Task: estimate the MVS result for MgAg5Ga6(010) [C2/m] (13.2 Å thick film).
Answer: calculated VBM–CBM gap 0.00 eV

Task: estimate the HSE06 result for a neutral Si vacancy (V_Si) in Y3Si2 [P4/mbm] (30-atom host supercell, Y-rich regime) (remark: doubtful: it includes the strain energy of another functional's geometry).
Answer: formation energy E_f 0.60 eV

Q: What does HSE06+BSE give for Be4SeO7 [R3]?
A: The exciton binding energy (lowest direct state) is 1.276 eV, the photon energy of the first optically allowed exciton resonance is 3.472 eV and the n(589 nm) with excitonic effects is 2.082.

Q: What does vdW-DF3-opt1 give for a nanosheet of GeSbSe [C2/m] (1-layer)?
A: The electron affinity χ is 4.43 eV.

Task: estimate the PET-MAD-S 1.6 (machine-learned potential) result for Ir substituting for Ti (Ir_Ti) in 1T-titanium(IV) sulfide (1-in-9 replacement) (remark: doubtful: it includes the strain energy of another functional's geometry).
Answer: substitutional energy 3.84 eV

Task: estimate the DD-PBE0 result for Ir substituting for vanadium (Ir_V) in YVO4 (yttrium orthovanadate) [I41/amd] (x_Ir = 16.7%).
Answer: calculated largest spacing between adjacent energy levels near the Fermi level 2.947 eV and calculated occupied-unoccupied gap 2.947 eV
In experiments on undoped YVO4 (zircon, I41/amd), the band gap is 3.8 eV (single crystal, optical absorption and reflectance).

Q: What does PET-OMat-S (machine-learned potential) give for Ni substituting for Zn (Ni_Zn) (site 1 of 3) in Mg3La2Zn3 [R3m] (1-in-12 replacement)?
A: The substitutional energy is 0.54 eV.

Task: estimate the PBEsol result for FeRhS4(010) [P21/c] (11.0 Å thick film).
Answer: E_surf 0.80 J/m^2

Task: estimate the PBEsol result for Ba2Al(110) [C2/m] (8.8 Å thick film) (remark: doubtful: a label or description may not fit the structure that was computed).
Answer: E_surf 0.33 J/m^2

Task: estimate the r2SCAN result for mu-phase Ta7Ni6.
Answer: density of states within about 0.4 eV of the Fermi energy 0.889 states/eV per atom

Q: What does r2SCAN+D4 give for the (11-20) surface of NaO [P63/mmc] (7.4 Å film)?
A: The electron affinity χ is 0.83 eV.

Q: What does PBEsol give for Zr7NbNi [Fmm2]?
A: The volume per atom is 20.0 Å^3/atom.

Q: What does OFR2 give for a neutral Nb antisite on the Ti site (Nb_Ti) in TiNbCSn [P-3m1] (supercell size: 32 atoms)?
A: The density of states within about 0.4 eV of the Fermi energy is 0.534 states/eV per atom.

Task: estimate the HSE06 result for a neutral O interstitial in Sc3SiC [Pm-3m] (40-atom cell, from the pure elements) (remark: doubtful: it includes the strain energy of another functional's geometry).
Answer: formation energy E_f -4.27 eV

Q: What does PBEsol give for In5P2As3(100) [C2] (14.2 Å thick film)?
A: The electron affinity χ is 4.03 eV.

Task: estimate the r2SCAN result for Ga4NP2As [P3m1].
Answer: volume per atom 18.5 Å^3/atom